DFT results

HSE06 predicts that BaCu2SnSe4 (Ama2) has a calculated minimum direct energy gap of 1.56 eV and a calculated E_gap with SO coupling of 1.49 eV. When it is measured, the band gap is 1.72 eV (orthorhombic) and the band gap is 1.72 eV (powder).
r2SCAN+rVV10 gives hcp Tc an area-weighted mean surface energy from the Wulff construction of 3.208 J m-2, a dominant facet family's share of the equilibrium crystal shape (ECS) area of 18 %, an equilibrium crystal shape (ECS) flatness of 1.06, an elongation of the equilibrium crystal habit of 1, a Wulff shape sphericity Ψ of 0.96 and a formation energy of a 5-nanometer particle of 0.352 eV per atom.
the study of adsorption in HSE06+D4 (starting from r2SCAN+rVV10's structures) gives the (0001) BiCuP2Se6 surface (R-3, rhombohedral) a ΔE_H* (HSE06+D4) of 1.16 eV.
r2SCAN+rVV10 gives Li2CuP (P6_3/mmc, hexagonal) an atomic volume of 13.3 Å³ per atom. Experiment gives it a volume of 13.67 Å³/atom (150 K, diffraction).
r2SCAN+rVV10 gives ordered Cd0.8Zn0.2Se (I-4m2, tetragonal) a net magnetization of 0.00 μB per atom.
r2SCAN gives the (11-1) Sr8Ga8O19 surface (Cm, monoclinic) (remark: may be polar) a surface energy σ of 1.20 J m-2.
PBEsol gives Zr15GeO32 (P1, triclinic) a calculated band gap Eg of 3.33 eV.
r2SCAN predicts that Sc2W3Si4 (Pnma, orthorhombic) has a mean energy for a set of vacant lattice sites of 1.76 eV.